Computed values

| Compound | Case | experiment | Theory | Volume per atom [Å3/atom] |
|---|---|---|---|---|
| tetragonal Fe2B | at 8 GPa | Fe2B (I4/mcm) at ambient pressure: volume = 9.24 Å³/atom (diffraction) | MACE-MPA-0 (machine-learned potential) | 9 |